Calculated properties

Cd₂Ir₂O₇ (Fd3̄m) was studied in DFT-r2SCAN, where its calculated band gap equals 0.00 eV.

Within DFT-r2SCAN, Fe3Co4Ga (Im-3m) is found to have a calculated band gap of 0.00 eV.

Within r2SCAN+rVV10, Sc₄In₂N (Cmmm) is found to have a calculated band gap of 0.00 eV.

Within DFT-r2SCAN, Pt₂Au₁₃ (P1̄) is found to have a calculated band gap of 0.00 eV.

Mn₂RhTe₆ (P3̄1m) was studied in r2SCAN+rVV10, where its calculated band gap equals 0.00 eV.

Ti₁₆Sn₃MoO₄₀ (P1) was studied in DFT-HSE06, where its calculated band gap equals 1.60 eV.

In the lab, ZrO2 (P21/c) shows a band gap of 5.5 eV. Within r2SCAN+U, m-zirconium oxide is found to have a calculated band gap of 4.16 eV.

K2ZnSiTe4 (I-42m) was studied in DFT-HSE06, where its calculated band gap equals 1.61 eV.

In experiments on CuInSnS4 (alloy, Fd-3m), the band gap is 1.52 eV (UV-vis-NIR spectroscopy). CuInSnS₄ (P4₃22) was studied in DD-r2SCANH with spin-orbit coupling, where its calculated band gap equals 1.77 eV.

Measurements on Cd0.2Zn0.8Se (alloy, zincblende, F-43m) find a band gap of 2.37 eV (film, 300 K, spectroscopic ellipsometry). ordered Cd₀.₂Zn₀.₈Se (R3m) was studied in r2SCAN+rVV10, where its calculated band gap equals 1.40 eV.

Within G0W0 with spin-orbit coupling, Mg3ZnTe4 (P-43m) is found to have a calculated band gap of 3.22 eV.

Experimentally, TaO2 (P42/mnm) has a band gap of 0.3 eV (film, spectroscopic ellipsometry). Within DFT-HSE06, tantalum dioxide (I4₁/a) (treated as non-magnetic) is found to have a calculated band gap of 1.31 eV.

Within DFT-HSE06, Zn₁₆Si₇CO₄₀ (Cm) is found to have a calculated band gap of 4.44 eV.

Within DFT-r2SCAN, ordered Ta₀.₇₅Nb₀.₂₅VO₅ (Pm) is found to have a calculated band gap of 2.49 eV.

ordered ZnSiAs₁.₅P₀.₅ (C2) was studied in DFT-HSE06, where its calculated band gap equals 1.79 eV.

Within DFT-HSE06, Ra₃Co₂O₇ (P2/c) is found to have a calculated band gap of 1.35 eV.

Within DFT-HSE06, PtIn₈(PF₆)₇F₆ (P1) is found to have a calculated band gap of 1.96 eV.

Within DFT-HSE06, SrYCuTe₃ (Cmcm) is found to have a calculated band gap of 1.22 eV.

LuSc₁₅Ge₁₆O₅₆ (R3̄m) was studied in DFT-r2SCAN, where its calculated band gap equals 4.24 eV.

Sr2P2Se6 (P21/c) was studied in r2SCAN+rVV10, where its calculated band gap equals 2.57 eV.

Within DFT-HSE06, CaZrO3 (R3c) is found to have a calculated band gap of 6.07 eV.

In5As3S3 (Pmm2) was studied in DFT-r2SCAN, where its calculated band gap equals 0.65 eV.

Within DD-RSH-CAM with spin-orbit coupling, CdZn2S3 (Cc) is found to have a calculated band gap of 3.44 eV.

Ta₂W (I4/mmm) was studied in DFT-r2SCAN, where its calculated band gap equals 0.00 eV.

Within DFT-r2SCAN, Ta₃O₂ (Aem2) is found to have a calculated band gap of 0.00 eV.

CaPrAlO4 (Cmcm) was studied in DFT-HSE06 (remark: 4f levels left out), where its calculated band gap equals 4.66 eV.

Within DD-r2SCANH with spin-orbit coupling, aluminum molybdate (Pbcn) is found to have a calculated band gap of 7.04 eV.

ordered CuIn₀.₅Al₀.₅Te₂ (I4̄) was studied in HSE06+D3, where its calculated band gap equals 1.75 eV.

BaLaCuS3 (Pnma) was studied in DFT-HSE06, where its calculated band gap equals 1.92 eV.

Within r2SCAN+rVV10, Sr₂AlSbO₆ (Fm3̄m) is found to have a calculated band gap of 3.23 eV.

Within DFT-HSE06, ordered Mg₀.₂Hg₀.₈Te (I4̄) is found to have a calculated band gap of 0.57 eV.

Within DFT-HSE06, alpha-germanium(IV) nitride is found to have a calculated band gap of 3.86 eV.